Calculated properties

MgGeO3 (space group No. 146), ordered, space group R3, 62% unlike pairs
functional: HSE
calculated E_gap: 3.36 eV
measured: MgGeO3 (Pbca): optical gap = 5.68 eV (polycrystal, 295 K, diffuse reflectance)

PtVNb2 (space group No. 131), non-spin-polarized
functional: GGA-PBEsol
density of states within about 0.4 eV of the Fermi energy: 1.172 states/eV per atom
relative energy vs. FM start: 1.12 meV per V atom

FeTe (space group No. 194)
functional: r²SCAN+SOC
total magnetic moment per atom: 1.40 μB per atom

CO2 (space group No. 136)
functional: LDA
remark: doubtful: it includes the strain energy of another functional's geometry
relative energy vs. the Pnma polymorph: -6.31 meV/atom

BiIn2S4 (space group No. 74), uniaxially strained by +1.5% along [010]
functional: r²SCAN
E_strain: 0.595 meV/atom
uniaxial stress σ (positive in tension): 0.360 GPa

HfSc2PdCu2Zn3 (space group Amm2), +1.5% biaxial strain in the (001) plane, other dimensions held
functional: GGA-PBEsol
density of states within about 0.2 eV of the Fermi energy: 0.769 states/eV per atom
E_strain: 5.258 meV/atom
⟨σ∥⟩ (tension positive): 3.454 GPa

Ni4CaO8 (space group No. 166)
functional: PBEsol+DMFT
largest long-lived d-shell local moment in the paramagnetic state: 1.768 μB
instantaneous d-shell moment (maximum over sites): 1.836 μB

Cd3Ga3Si2SbO14 (space group P321)
functional: r²SCAN
mean atomic volume: 12.1 Å3/atom

SiGeC2 (space group No. 156), at 4 GPa
functional: PBEsol+D3(BJ)
calculated lowest direct band-gap energy E_dir: 3.186 eV

Ru2MoNb3 (space group No. 123), biaxially strained by +2% in the (001) plane
functional: r²SCAN
remark: doubtful
density of states within about 0.2 eV of the Fermi energy: 0.772 states/eV per atom

Zn5Hg2S5Se2 (space group No. 160), biaxially strained by +1.6% in the (0001) plane
functional: r²SCAN
mean atomic volume: 22.7 Å3/atom

Pd2Cr (space group No. 69)
functional: LDA
density of states within about 0.4 eV of the Fermi energy: 0.911 states/eV per atom
largest local spin magnetic moment μ_spin: 2.159 μB

Zn2CuBa (space group No. 63), uniaxially strained by +0.75% along [100]
functional: TM
density of states within about 0.2 eV of the Fermi energy: 0.517 states/eV per atom

SnAlZr6C2 (space group No. 225)
functional: MACE-MPA-0 (machine-learned potential)
Hill-averaged shear modulus GH: 65.34 GPa
Young's modulus E in the Hill approximation: 167.9 GPa
elastic stiffness coefficient c11: 213.0 GPa
elastic stiffness coefficient c12: 88.48 GPa
elastic stiffness coefficient c44: 67.49 GPa
Poisson's ratio from the Hill-averaged bulk and shear moduli: 0.285

Np (space group Im-3m)
functional: r²SCAN
density of states within about 0.2 eV of the Fermi energy: 3.289 states/eV per atom
average Fermi velocity: 2.979 10⁵ m/s
relative energy vs. the Pnma polymorph: 552.3 meV/atom

Au3Pd4V (space group No. 69)
functional: PET-OMat-S (machine-learned potential)
enthalpy of formation: -0.18 eV per atom